{"formula": "Al₇Te₁₀", "sg": "R32, rhombohedral", "case": "(101̄0)-plane biaxial strain: +1%, cell clamped out of plane", "xc": "HSE06@PBE", "calculated minimum direct energy gap [eV]": 2.219}
{"formula": "Ba₂MnCrO₆", "sg": "P4/mmm, tetragonal", "xc": "DFT (PBEsol)", "remark": "not the ground state", "bulk elastic modulus [GPa]": 175}
{"formula": "Ta₂Nb₂WC₅", "sg": "R3̄m, rhombohedral", "case": "+1% (0001) biaxial strain", "xc": "DFT (PBEsol)", "unit-cell parameter a [Å]": 3.160, "length of lattice vector c [Å]": 37.95, "mass per unit volume [g cm⁻³]": 12.01, "⟨dNN⟩ [Å]": 2.211, "minimum distance from Nb to its nearest neighbors [Å]": 2.222, "longest Nb bond length in the first coordination shell [Å]": 2.246}
{"formula": "Zr₃SiO₈", "sg": "Amm2, orthorhombic", "xc": "DFT (PBE)", "cell volume per atom [A^3/atom]": 11.3}
{"formula": "S", "sg": "P3221", "case": "-1.5% uniaxial strain along [1-100]", "xc": "PBE+D3(BJ)", "remark": "without LO-TO splitting", "highest phonon wavenumber at q = 0 (without LO–TO splitting) [1/cm]": 459, "observed": "unstrained S (Fddd): highest zone-centre phonon = 477 cm⁻¹ (the highest of the modes with A_g symmetry, below 20 K, by vibrational spectroscopy)"}
{"formula": "BaTaTe3", "sg": "P63/mmc", "xc": "PET-OMAD-S (machine-learned potential)", "cell volume per atom [A^3/atom]": 30.6}
{"formula": "Hf₂Nb₂CrN₅", "sg": "I4/mmm, tetragonal", "case": "(001)-plane biaxial strain: +2.4%, cell clamped out of plane", "xc": "DFT (PBE)", "net spin moment [μ_B/atom]": 0.21}
{"formula": "TaNb₃N₄", "sg": "R3̄m, rhombohedral", "case": "1.5 GPa", "xc": "DFT (PBEsol)", "average DOS within approximately ±0.2 eV of the Fermi level [states/eV per atom]": 0.438}
{"formula": "Co₃GaSnS₂", "sg": "R3̄m, rhombohedral", "xc": "HSE06 hybrid DFT", "remark": "doubtful: the step to a band edge, which was taken from another method's bands, may not hold here", "calculated energy band gap [eV]": 0.65}
{"formula": "In₃GaPAs₃", "sg": "Pm, monoclinic", "case": "+2.4% (100) biaxial strain", "xc": "r2SCAN meta-GGA", "energy difference ΔE with respect to the unstrained lattice [meV/atom]": 8.121, "mean in-plane stress (negative in compression) [GPa]": 2.051}
{"formula": "rutile TiO₂", "xc": "GW (G0W0 from PBE)", "calculated energy band gap [eV]": 3.06, "observed": "band gap = 3.05 eV (rutile, 298 K)"}
{"formula": "Pd2Si", "sg": "Fm-3m", "xc": "DFT (PBE)", "lowest q = 0 optical phonon frequency ν_opt (minus sign if imaginary) [1/cm]": 181.0}
{"formula": "Ta₃Nb₃Ga₂", "sg": "Pmm2, orthorhombic", "xc": "DFT (PBE)", "remark": "doubtful: it includes the strain energy of another functional's geometry", "E_f [eV per atom]": -0.11}
{"formula": "SnGePb6", "sg": "P-42m", "xc": "DFT-LDA", "cell volume per atom [A^3/atom]": 36.9}
{"formula": "Zr₃Hf", "sg": "Pm3̄m, cubic", "xc": "DFT (PBE)", "mass per unit volume [g cm⁻³]": 8.161, "⟨dNN⟩ [Å]": 3.192, "unit-cell parameter a [Å]": 4.514, "average Hf-site bond length (12 nearest neighbors) [Å]": 3.192}
{"formula": "PbHgS2", "sg": "P3m1", "case": "on the lattice of PbCdS2", "xc": "r2SCAN meta-GGA", "conduction-band effective mass [m0]": 0.21}
{"formula": "Zn₂SSe", "sg": "P3m1, trigonal", "xc": "DFT (PBEsol)", "unit-cell parameter a [Å]": 3.885, "length of lattice vector c [Å]": 19.09, "mass per unit volume [g cm⁻³]": 4.827, "⟨dNN⟩ [Å]": 2.363, "minimum distance from S to its nearest neighbors [Å]": 2.316, "longest S bond length in the first coordination shell [Å]": 2.358}
{"formula": "LaB₂", "sg": "P6/mmm, hexagonal", "xc": "DFT (PBEsol)", "average DOS within approximately ±0.2 eV of the Fermi level [states/eV per atom]": 0.566, "mean Fermi speed [10⁵ m/s]": 5.395}
{"formula": "Ga₃AlN₄", "sg": "Pm, monoclinic", "case": "-1% (001) biaxial strain", "xc": "GFN1-xTB (tight binding)", "energy difference ΔE with respect to the unstrained lattice [meV/atom]": 1.608, "mean in-plane stress (negative in compression) [GPa]": -2.045}
{"formula": "Mo₄S₃Se₄Te", "sg": "Pm, monoclinic", "case": "ε_[010] = +1%, uniaxial", "xc": "GFN1-xTB (tight binding)", "remark": "doubtful: it relaxed to a cell whose proportions differ from the given one's by over 8%", "cell volume per atom [A^3/atom]": 19.3}
{"formula": "InSb-IV", "sg": "Cmcm", "case": "+0.8% uniaxial strain along [001]", "xc": "MACE-MPA-0 (machine-learned potential)", "remark": "doubtful: it relaxed to a cell whose proportions differ from the given one's by over 8%", "cell volume per atom [A^3/atom]": 29.5, "observed": "unstrained InSb (F-43m): volume = 34.12 Å³/atom (diffraction)"}
{"formula": "MgCdAl₄O₈", "sg": "F4̄3m, cubic", "xc": "HSE06@PBE", "calculated energy band gap [eV]": 5.29}
{"formula": "Pt₂GeSi", "sg": "Pmma, orthorhombic", "case": "+3% (001) biaxial strain", "xc": "DFT (PBE)", "longest Ge bond length in the first coordination shell [Å]": 2.678, "strain perpendicular to the (001) plane [%]": -1.776}
{"formula": "NaSbCl2I2", "sg": "P3m1", "case": "at 3 GPa", "xc": "PBE+D3(BJ)", "calculated minimum direct energy gap [eV]": 1.557}
{"formula": "EuAsP9", "sg": "Cmc21", "xc": "PBE+U", "net spin moment [μ_B/atom]": 0.64}
{"formula": "4H-Si", "case": "+1% (112̄0) biaxial strain", "xc": "DFT (PBEsol)", "reciprocal of the direction-averaged inverse hole effective mass [m0]": 0.276, "energy difference ΔE with respect to the unstrained lattice [meV/atom]": 2.560, "mean in-plane stress (negative in compression) [GPa]": 2.036, "observed": "unstrained Si (phase not stated): hole mass = 0.16 m_e (smallest effective mass)"}
{"formula": "cubic perovskite BaTiO₃", "xc": "DFT (PBEsol)", "cell volume per atom [A^3/atom]": 12.5, "observed": "volume = 12.89 Å³/atom (diffraction)"}
{"formula": "Ni2AuIn3", "sg": "Cccm", "case": "at 5 GPa", "xc": "DFT (PBEsol)", "cell volume per atom [A^3/atom]": 17.8}
{"formula": "orthorhombic PtSi", "sg": "Pnma, orthorhombic", "xc": "r2SCAN meta-GGA", "remark": "doubtful: it includes the strain energy of another functional's geometry", "E_f [eV per atom]": -0.69, "observed": "formation enthalpy = -120 kJ/mol (298.15 K)"}
{"formula": "Al₄Se₃S", "sg": "P3m1, trigonal", "xc": "PBE+D3(BJ)", "reciprocal of the direction-averaged inverse hole effective mass [m0]": 0.462}
{"formula": "Cu₂SnS₃", "sg": "Cm, monoclinic", "case": "ε_[100] = +1%, uniaxial", "xc": "r2SCAN meta-GGA", "unit-cell parameter a [Å]": 6.730, "b-axis lattice constant [Å]": 11.48, "length of lattice vector c [Å]": 6.644, "mass per unit volume [g cm⁻³]": 4.703, "⟨dNN⟩ [Å]": 2.307, "minimum distance from S to its nearest neighbors [Å]": 2.247, "observed": "unstrained Cu2SnS3 (ZnS type, F-43m): density = 4.74 g/cm³ (directly measured, not X-ray)"}
{"formula": "hcp Li", "sg": "P63/mmc", "xc": "DFT (PBEsol)", "remark": "doubtful", "isotropic Poisson ratio (VRH)": 0.353, "isotropic aggregate VS [km/s]": 2.794, "Debye temperature from elastic constants [K]": 344.4, "observed": "Debye temperature = 355 K (hcp, calorimetric, low-temperature limit); Li (Im-3m): Poisson's ratio = 0.35 (298 K, Hill average of elastic constants measured by nanoindentation); Li (phase not stated): transverse speed of sound = 2820 m/s (83 K)"}